When GeO6Ti2 (space group C2) is calculated with GGA-PBEsol, the calculated smallest direct gap is 3.848 eV.
When SiC (3C, F-43m) is measured, the smallest direct gap is 6.0 eV (298 K). When 6H-SiC (space group P63mc) (started as P63mc (form 2)) is calculated with GGA-PBE, the calculated smallest direct gap is 3.125 eV.
Experiment gives unstrained HfO2 (monoclinic, P21/c) a smallest direct gap of 5.61 eV (powder, 300 K, diffuse reflectance). We ran SCAN on baddeleyite-type HfO2 (+2.4% biaxial strain in the (001) plane) and found that its calculated smallest direct gap is 4.492 eV.
We ran HSE06 hybrid DFT on GeO4Zr (space group P4/nbm) and found that its calculated smallest direct gap is 5.424 eV.
We ran GGA-PBE on GeO4Ti (space group Cmmm) (-1% biaxial strain in the (100) plane) and found that its calculated smallest direct gap is 1.255 eV.
When Ba3Sn2 (space group P43212) (-1% uniaxial strain along [001]) is calculated with PBE0@PBE, the calculated smallest direct gap is 1.615 eV.
We ran r2SCAN meta-GGA on Cd2S3Te3Zn4 (space group Cm) (+3% biaxial strain in the (001) plane) and found that its calculated smallest direct gap is 1.066 eV.
We ran GGA-PBEsol on β-NaS (space group P63/mmc) (-1.5% biaxial strain in the (11-20) plane) and found that its calculated smallest direct gap is 1.237 eV.